{"formula": "hcp Tm", "xc": "rVV10", "remark": "4f moments left out", "net magnetic moment μ [μ_B/atom]": 0.0, "lab value": "saturation moment per atom = 7.14 μB (extrapolated to 0 K)"}
{"formula": "alpha-NiS", "sg": "P6_3/mmc, #194", "xc": "optB86b-vdW", "net magnetic moment μ [μ_B/atom]": 0.0}
{"formula": "tetragonal GdC2", "sg": "I4/mmm, #139", "xc": "BEEF-vdW", "remark": "in its own antiferromagnetic order", "net magnetic moment μ [μ_B/atom]": 0.0}
{"formula": "perovskite ErFeO3", "xc": "HSE06+D3", "remark": "in its own antiferromagnetic order; 4f moments left out", "net magnetic moment μ [μ_B/atom]": 0.0}
{"formula": "filled skutterudite CeRu4Sb12", "xc": "r2SCAN+D3", "remark": "in its own antiferromagnetic order", "net magnetic moment μ [μ_B/atom]": 0.0}
{"formula": "triclinic V4O7", "sg": "P-1, #2", "xc": "r2SCAN+U", "net magnetic moment μ [μ_B/atom]": 0.5}
{"formula": "Nowotny chimney-ladder Mn15Si26", "xc": "r2SCAN meta-GGA", "remark": "in its own antiferromagnetic order", "net magnetic moment μ [μ_B/atom]": 0.0}
{"formula": "Ti4Ni2O", "sg": "Fd-3m", "xc": "vdW-DF2", "remark": "in its own antiferromagnetic order", "net magnetic moment μ [μ_B/atom]": 0.0}
{"formula": "orthorhombic Fe7C3", "sg": "Pnma, #62", "xc": "r2SCAN meta-GGA", "net magnetic moment μ [μ_B/atom]": 1.5}
{"formula": "L12 FePd3", "sg": "Pm-3m, #221", "xc": "rVV10", "net magnetic moment μ [μ_B/atom]": 1.1, "lab value": "saturation moment per atom = 1.1 μB (magnetic induction)"}
{"formula": "pyrite-type MnTe2", "xc": "SCAN", "remark": "in its own antiferromagnetic order", "net magnetic moment μ [μ_B/atom]": 0.0}
{"formula": "orthorhombic Rb2CuCl4", "sg": "Cmce, #64", "xc": "HSE06 hybrid DFT", "net magnetic moment μ [μ_B/atom]": 0.1}
{"formula": "triclinic K2Mn(SO4)2·2H2O", "sg": "P-1, #2", "xc": "PBE0", "remark": "in its own antiferromagnetic order", "net magnetic moment μ [μ_B/atom]": 0.0}
{"formula": "tetragonal YNi2B2C", "sg": "I4/mmm, #139", "xc": "rev-vdW-DF2", "net magnetic moment μ [μ_B/atom]": 0.0}
{"formula": "LaNiO2", "sg": "P4/mmm", "xc": "HSEsol", "remark": "in its own antiferromagnetic order", "net magnetic moment μ [μ_B/atom]": 0.0}
{"formula": "cubic ThRh3", "sg": "Pm-3m, #221", "xc": "SCAN", "net magnetic moment μ [μ_B/atom]": 0.0}